MgGa2SnN4 (space group I-42m, No. 121) | derived from G0W0@HSE06 | ΔEg (G₀W₀ − HSE06): 0.59 eV
Hf6O (space group R-3, No. 148) | r2SCAN | calculated density: 13.28 g/cm^3 | energy relative to competing phases: -23 meV atom⁻¹ | E_coh: 6.73 eV per atom | DOS at the Fermi level: 0.26 per eV per atom
Ag2AsSe3 (space group Imm2, No. 44) | r2SCAN | net magnetization: 0.00 μ_B/atom
Fe4Ni15Si (space group P4/mmm, No. 123) | r2SCAN (remark: the magnetic order is undecided) | maximum local magnetic moment: 3.22 Bohr magnetons | magnetization: 1.20 T | magnitude of the spin polarization at the Fermi level: 54 % | magnetic energy difference ΔE = E_other − EFM (lowest-energy other order): 3 meV per magnetic atom
chalcopyrite MgGeP2 | r2SCAN | compression modulus: 71 GPa
chalcopyrite AgAlSe2 | r2SCAN | shear modulus μ: 17.6 GPa | tensile modulus: 48.1 GPa
vivianite (Fe3(PO4)2·8H2O) | r²SCAN+U+rVV10 (remark: the magnetic order is undecided) | net magnetization: 0.11 μ_B/atom
Ti2NbSi (space group Cmcm, No. 63), (021)-oriented surface | r2SCAN | surface energy: 2.43 J m⁻²
MnFeAs (space group P-62m) | r2SCAN | formation energy: -0.21 eV per atom
Co7Si (space group Fm-3m, No. 225) | r2SCAN | maximum local magnetic moment: 1.89 Bohr magnetons | magnetization: 1.55 T | magnitude of the spin polarization at the Fermi level: 33 % | magnetic energy difference ΔE = E_other − EFM (lowest-energy other order): 104 meV per magnetic atom
Cs2SiO2S (space group C2/m, No. 12), (110)-oriented surface | r²SCAN+rVV10 | surface energy: 0.32 J m⁻²
AgVP2S6 (space group P1, No. 1) | G0W0@HSE06 | minimum direct quasiparticle gap within a single spin channel (G_0W_0, HSE06 starting point): 2.16 eV | energy separation between spin-up and spin-down conduction band minima from one-shot GW on HSE06: 0.96 eV | QP energy gap Eg from HSE06-based G0W0: 2.05 eV | exchange splitting of the valence band maximum from G0W0 on top of HSE06: 0.17 eV
ordered Cd0.25Zn0.75S (space group P-43m, No. 215) | HSE06 | volume per atom: 21.3 Å³/atom
Zn3MnS4 (space group I-42m, No. 121) | HSE06 | calculated band gap: 3.32 eV
tetragonal HfO2, (102)-oriented surface | r²SCAN+rVV10 | surface energy: 1.78 J m⁻²
beta-CoGa | r2SCAN | shear modulus μ: 93 GPa | tensile modulus: 239 GPa
AgSnF6 (space group P-1, No. 2) | HSE06 | calculated minimum direct energy gap: 2.97 eV | calculated band-gap energy (incl. SOC): 2.87 eV
Os2Ge3 (space group P-4c2, No. 116), (111)-oriented surface | r2SCAN (remark: may be polar) | surface energy: 1.99 J m⁻²
La12Co6Ag (space group Im-3) | r2SCAN | volume per atom: 27.6 Å³/atom
Rb2S (space group Pnma) | AFQMC on cohesion (against r²SCAN) | AFQMC correction to the cohesive energy: 0.03 eV per atom
Mg(OH)F (space group Pnma, No. 62) | AFQMC on the volume (with the RPA's size correction) | AFQMC bulk modulus: 69 GPa | volume from auxiliary-field quantum Monte Carlo: 9.03 Å³/atom | ΔV/V (AFQMC − DFT): 0.6 %; vs observed: volume = 9.10 Å³/atom (diffraction)
Zn2Sn2AsP3 (space group C2) | G0W0@r²SCAN (with r²SCAN's spin-orbit coupling added) | calculated spin-orbit-corrected G0W0 minimum direct gap: 1.36 eV | calculated difference between the direct and fundamental band gaps (G0W0+SOC): 0.00 eV
L12 MnPt3 | r²SCAN+DMFT at 600 K with a fixed double counting | relative DMFT spectral weight of the magnetic ions at the poorer gap edge (taken as 0 for no gap or a gap set by a wide band): 0.00 %
chalcopyrite CuInSe2 (space group I-42d) | r2SCAN | calculated density: 5.68 g/cm^3 | energy relative to competing phases: -35 meV atom⁻¹ | E_coh: 3.40 eV per atom | DOS at the Fermi level: 0.00 per eV per atom; vs observed: density = 5.65 g/cm³ (298 K), cohesive energy = 3.239 eV per atom (mass spectrometry)
Ti5Sn (space group Cmmm, No. 65), (100)-oriented surface | r2SCAN | surface energy: 1.76 J m⁻²
Mg2TeO5 (space group C2/c, No. 15) | HSE06 | calculated minimum direct energy gap: 4.56 eV
RuAsTe (space group P2_1/c, No. 14) | an optimally tuned hybrid (PBE-based) | SR exact-exchange weight from optimal tuning: 4.1 % | Wannier function spread (tuning orbital): 2.52 Å²
CsLiZn3O4 (space group Cm, No. 8) | AFQMC on cohesion (against r²SCAN) | AFQMC correction to the cohesive energy: 0.01 eV per atom
Ba5Cr5O14 (space group P-3m1, No. 164) | r²SCAN+U | calculated density: 5.71 g/cm^3 | energy relative to competing phases: -1 meV atom⁻¹
Ag6Al5 (space group Cm, No. 8) | r2SCAN | net magnetization: 0.00 μ_B/atom
Sc6GeS4 (space group Cmcm, No. 63) | r2SCAN | compression modulus: 97 GPa
ZnBeSi2N4 (space group I-4, No. 82) | r2SCAN | compression modulus: 224 GPa